Calculated properties

Ga3Al3N5P (Pm), neutral vacancy on the gallium sublattice (site 2 of 3), 24-atom cell by TM -> net spin magnetic moment per cell 1 μ_B, max. atomic spin moment ms 0.413 μ_B
Co4Pt5Zn (P4/mmm), (110) facet, 7.6 Å film by r²SCAN -> mean NN distance 2.603 Å, slab thickness between the outermost nuclei 6.337 Å, shortest interatomic distance 2.583 Å
Mg4NiO5 (C2/m), (100) facet, 12.8 Å film by HISS -> magnetic moment per atom 0.20 Bohr magnetons per atom
KHfO3 (C2/c) by HSE -> computed minimum direct energy gap 5.524 eV
NaB6C (Amm2) by HSE12s -> cell volume per atom 7.9 Å³ per atom
ZrSi2 (P21/m) by vdW-DF2 -> cell volume per atom 18.1 Å³ per atom [measured: ZrSi2 (Cmcm): volume 16.71 Å³/atom (diffraction)]
Mg4ZnCdO6 (Pm) by GGA-PBEsol -> shear sound speed (polycrystalline) 4.233 km s⁻¹, θD from the mean sound velocity 648.1 K
Zr3S (I-4), (110) facet, 15.2 Å film by mBEEF (remark: doubtful: it includes the strain energy of another functional's geometry) -> E_surf 1.44 J/m2